At the r2SCAN level, V5WSi2 (P-4m2) shows an energy of formation of -0.48 eV per atom.

Measurements on SnS2 (P-3m1) find a smallest direct gap of 2.88 eV (optical measurement). Measurements on SnS2 (phase not stated) find a band gap of 2.18 eV (bulk). At the HSE06 level, SnS2 (I-42d) shows a computed least direct gap of 2.79 eV, a computed band gap with spin-orbit coupling of 2.78 eV and a computed least direct gap with spin-orbit coupling of 2.78 eV.

At the r2SCAN level, orthorhombic LaMn₂GeN (Cmcm) shows a mean Bader basin volume (La) of 20.3 Å³, a mean Bader basin volume (Mn) of 13.1 Å³, a mean Bader basin volume (Ge) of 22.7 Å³ and a mean Bader basin volume (N) of 14.2 Å³.

According to r2SCAN+U, orthorhombic Li₂NiF₄ (Imma) has a computed band gap of 5.25 eV.